Calculated properties

Pb3Sn2Se2Te3 (space group I4mm) / PET-MAD-S 1.6 (machine-learned potential) (remark: without LO-TO splitting) / highest-frequency Γ mode without LO–TO splitting: 138 cm^-1
w-aluminium nitride / PBE (remark: without LO-TO splitting) / highest-frequency Γ mode without LO–TO splitting: 708 cm^-1 [experiment: AlN (F-43m): highest zone-centre phonon = 646 cm⁻¹ (film, infrared spectroscopic ellipsometry)]
C1 Ru4 Si3 (space group R3, #146) / PBEsol (remark: without LO-TO splitting) / highest-frequency Γ mode without LO–TO splitting: 562 cm^-1
N2 Sc1 Y1 (space group P4/mmm, #123) / optB86b-vdW (remark: without LO-TO splitting) / highest-frequency Γ mode without LO–TO splitting: 526 cm^-1
titanium(IV) oxide (space group P6222, #180), +1.5% shear strain between [1-100] and [11-20] / PBEsol (remark: without LO-TO splitting) / highest-frequency Γ mode without LO–TO splitting: 977 cm^-1 [experiment: unstrained TiO2 (rutile, P42/mnm): highest zone-centre phonon = 826 cm⁻¹ (single crystal, B2g mode)]
Pb3 S2 Se1 (space group I4/mmm, #139) / PBE (remark: without LO-TO splitting) / highest-frequency Γ mode without LO–TO splitting: 177 cm^-1
half-Heusler MnPtSn (space group F-43m, #216) / PET-OMat-S (machine-learned potential) (remark: without LO-TO splitting) / highest-frequency Γ mode without LO–TO splitting: 163 cm^-1
Al2 S1 Se1 (space group P-3m1, #164) / PBE+D3(BJ) (remark: without LO-TO splitting) / highest-frequency Γ mode without LO–TO splitting: 478 cm^-1
C1 N2 Ti3 (space group P-3m1, #164), +1.5% biaxial strain in the (0001) plane / r²SCAN (remark: without LO-TO splitting) / highest-frequency Γ mode without LO–TO splitting: 641 cm^-1
ZrSi3 (space group I4/mmm), on the lattice of ZrGa3 / PET-MAD-S 1.6 (machine-learned potential) (remark: without LO-TO splitting) / highest-frequency Γ mode without LO–TO splitting: 277 cm^-1
Mg2 O6 Si1 Sn1 (space group R3, #146) / PBEsol+D3(BJ) (remark: without LO-TO splitting) / highest-frequency Γ mode without LO–TO splitting: 707 cm^-1
CaCdB4H16 (space group Cmm2) / PET-OMat-S (machine-learned potential) (remark: without LO-TO splitting) / highest-frequency Γ mode without LO–TO splitting: 2465 cm^-1